DFT results

With PBEsol, we obtain for BaAuP (I-4m2) a lowest optical phonon at the zone centre (negative if imaginary) of 52.11 cm⁻¹.
With DD-RSH-CAM, we obtain for LiYO2 (P4/nmm) a theoretical smallest direct gap of 4.292 eV and a median energy of the optical transitions of 12.10 eV.
With HSE06, we obtain for cubic pyrochlore Ca2Ta2O7 (-0.8% uniaxial strain along [111]) a volume of 12.9 Å³/atom. Experimentally, unstrained Ca2Ta2O7 (Fd-3m) has a volume of 12.67 Å³/atom (diffraction).
Calculations on NbPtS2Se2 (Pm) with r²SCAN+D3(BJ) yield a density of states within about 0.2 eV of the Fermi level of 0.504 states/eV per atom.
With r²SCAN, we obtain for Ni3Sn2Bi (Cmcm) a volume of 17.7 Å³/atom.
With r²SCAN, we obtain for Cs2PbF2Cl4 (I4/mmm) a formation energy of -1.92 eV/atom.
With r²SCAN, we obtain for BaSrH2Br4 (P1) (P1 order with 50% unlike pairs) a formation energy of -1.93 eV/atom.
Calculations on Li2PbGeS3Se (Cc) with WC (remark: doubtful: it includes the strain energy of another functional's geometry) yield an energy relative to the Cm order with 50% unlike pairs of 2.712 meV/atom.